DFT results

Compound & Symmetry & System & experiment & Method & Atomic volume [Å3/atom] \\
\hline
CsLi2F3 & No. 123 & - & - & r²SCAN & 13.9 \\
BaAg2Ge2 & I4/mmm & - & volume = 22.42 Å³/atom (diffraction) & r²SCAN & 23.0 \\
CrB-type TiB & - & spin polarization neglected & TiB (Pnma): volume = 10.67 Å³/atom (diffraction) & r²SCAN+rVV10 & 10.5 \\
La2Ru2Al & No. 64 & - & - & r²SCAN & 22.1 \\
ZrCoSn & Pnma & - & ZrCoSn (P-62m): volume = 17.48 Å³/atom (diffraction) & r²SCAN & 18.5 \\
LiBaRh4 & No. 187 & - & - & r²SCAN & 17.7 \\
LaZrN2 & No. 166 & - & - & r²SCAN & 14.6 \\
cotunnite-type CaH2 & - & - & volume = 11.98 Å³/atom (diffraction) & r²SCAN & 11.8 \\